## B2 ScAl (Pm-3m, #221), (211) facet
r2SCAN results
surface formation energy: 1.50 J m⁻²

## ordered In0.5Al0.5P (I-42d, #122)
r2SCAN with spin-orbit coupling results
spin-orbit split-off energy Δ_SO (r2SCAN): 0.078 eV
r2SCAN spin splitting at the valence band maximum: 0.000 meV
valence-band-edge Rashba constant calculated with r²SCAN: 0.02 eV Å
r²SCAN spin-splitting energy ΔE at the CBM: 1 meV
α_R (CBM, r2SCAN): 0.11 eV Å

## Ti2InB2 (P63/mmc, #194)
r2SCAN results
ΔE_f: -0.80 eV per atom

## Pb2Fe3O8 (C2/m)
r2SCAN results
cell volume per atom: 12.4 A^3/atom

## PdPt4Ga3 (Cmmm, #65)
PBE results
cell volume per atom: 15.2 A^3/atom

## rhombohedral BaTiO3
HSE06 results
cell volume per atom: 12.9 A^3/atom
measured: volume = 12.83 Å³/atom (diffraction)

## Tl3PS3 (R3m, #160)
HSE06 results
calculated band gap E_g: 1.16 eV

## RbPb2ClF4 (Amm2, #38)
HSEsol results
calculated band gap E_g: 4.02 eV

## Fe3GeN4 (Pmn21, #31)
r2SCAN results
magnetic moment: 0.00 μB/atom

## Be2B2O5 (Cmc21)
DD-r2SCANH results
calculated band gap E_g: 11.75 eV

## Li4SmCd5 (P4/m, #83)
a learned potential, on a structure that the potential relaxed and DFT didn't results
volume after relaxation with a machine-learning interatomic potential instead of DFT: 19.92 A^3/atom
MLIP formation energy (MLIP-relaxed structure, no DFT relaxation): -0.204 eV per atom
MLP-predicted formation energy with respect to competing phases for a structure relaxed by the MLP only, without DFT: 49 meV atom⁻¹

## Li2AgF4 (Aea2)
r2SCAN results
largest local moment: 0.45 μB
μ_0M_s: 0.00 T
ferromagnetic stabilization energy relative to the lowest competing magnetic order: -67 meV per magnetic atom

## LaMo4B4 (P42/n, #86)
r2SCAN results
ΔE_f: -0.28 eV per atom

## CsGdS2 (R-3m, #166)
r2SCAN results
theoretical density: 4.92 g cm⁻³
energy relative to competing phases: -174 meV atom⁻¹
atomisation energy per atom: 4.76 eV per atom

## NaBO2 (R-3c, #167)
HSE06 results
ΔE_f: -2.28 eV per atom
measured: NaBO2 (trigonal, R-3c): formation enthalpy = -976 kJ/mol (298 K)

## Lu3Fe5O12 (Ia-3d, #230)
r2SCAN+U results
magnetic moment: 0.25 μB/atom
measured: saturation moment per atom = 0.254 μB (garnet)

## LaHfSbO6 (P312)
r2SCAN results
cell volume per atom: 14.4 A^3/atom

## TcMn6Ir6 (P4/m, #83)
r2SCAN results
cell volume per atom: 13.7 A^3/atom

## CsK2Cu3As2 (R-3m, #166)
PBE results
magnetic moment: 0.00 μB/atom

## La2Au3Sb (Pmm2, #25)
r2SCAN results
ΔE_f: -0.96 eV per atom

## Sc5Ge3 (P63/mcm, #193)
PBE results
cell volume per atom: 20.3 A^3/atom

## Tl2WCl6 (P4/mnc, #128)
r2SCAN+U+rVV10 results
magnetic moment: 0.00 μB/atom

## LaYGe3 (C2221, #20)
r2SCAN results
ΔE_f: -0.83 eV per atom

## ThOSe (P213, #198)
PBE results
cell volume per atom: 21.5 A^3/atom
measured: ThOSe (P4/nmm): volume = 19.10 Å³/atom (diffraction)

## LiAuS (Cmme, #67)
HSE06 results
calculated band gap E_g: 2.03 eV

## CsLuSnS4 (C2/m, #12)
r2SCAN+rVV10 results
bulk modulus: 27 GPa

## Ba2Au15As2 (C2/m), no spin
r2SCAN results
cell volume per atom: 21.1 A^3/atom

## KAgO2 (Pmmm)
r2SCAN+rVV10 results
magnetic moment: 0.00 μB/atom

## Cu2MnAl Heusler alloy
PBE results
largest local moment: 3.37 μB
μ_0M_s: 0.78 T
magnitude of the spin polarisation P at the Fermi energy: 0.0 %
ferromagnetic stabilization energy relative to the lowest competing magnetic order: 130 meV per magnetic atom
measured: ordered moment = 3.7 μB (for Mn, 77 K, neutron diffraction), saturation magnetisation = 0.912 T (low temperature, T to 0 K)

## Li2GeWO6 (R3, #146)
r2SCAN results
ΔE_f: -2.17 eV per atom

## Rb3Au2 (P4/mbm)
r2SCAN results
cell volume per atom: 40.3 A^3/atom

## NiMnF4 (P21/c)
r2SCAN+U results
ΔE_f: -2.63 eV per atom